Task: estimate the r2SCAN with spin-orbit coupling result for HgNa2O2 (I4/mmm).
Answer: r2SCAN Rashba fraction of the CBM spin texture 0.00 % and valley splitting energy at the top of the valence band with the r2SCAN meta-GGA 0.000 meV

Task: estimate the r2SCAN+rVV10 result for Bi2Mg2Ba (P-3m1).
Answer: orientationally averaged coefficient of linear thermal expansion α_L at room temperature from fully quasiharmonic r²SCAN calculations 14.4 ppm/K and degree of cancellation of the positive thermal expansivity contribution by negative-γ phonon modes at room temperature (r2SCAN meta-GGA) 1 %

Task: estimate the TASK result for Ba3Te2O9 (P63/mmc).
Answer: calculated offset of the lowest direct gap above the band gap from the TASK meta-GGA 0.00 eV

Task: estimate the linear response in r2SCAN result for InSb2Te4 (R-3m).
Answer: r2SCAN electron-phonon coupling strength 1.28

Q: What does r²SCAN give for Ca4MnO5 (C2/m)?
A: The cell volume per atom is 13.2 Å³/atom.

Q: What does r²SCAN give for SnSr3N3 (R-3)?
A: The cell volume per atom is 21.0 Å³/atom.

Q: What does r²SCAN give for a (0001)-oriented Cd15Sr2Na2 surface (R-3m)?
A: The E_surf is 0.59 J/m2.

Task: estimate the r²SCAN result for elpasolite ScNaK2F6 (Fm-3m).
Answer: cell volume per atom 15.0 Å³/atom
Measurements on ScNaK2F6 (Fm-3m) find a volume of 15.20 Å³/atom (diffraction).

Task: estimate the r²SCAN result for RuSc3B7 (Cmcm).
Answer: modulus of rigidity 186 GPa and modulus of elasticity 428 GPa

Q: What does r2SCAN+rVV10 give for InBiTe (P-3m1)?
A: The magnetization M is 0.00 μB/atom.

Q: What does r²SCAN give for a (10-14)-oriented Ta2SrBa3O9 surface (P63/m) (remark: may be polar)?
A: The E_surf is 1.21 J/m2.

Q: What does r²SCAN give for TiNbCu (P4/nmm)?
A: The modulus of rigidity is 54 GPa and the modulus of elasticity is 145 GPa.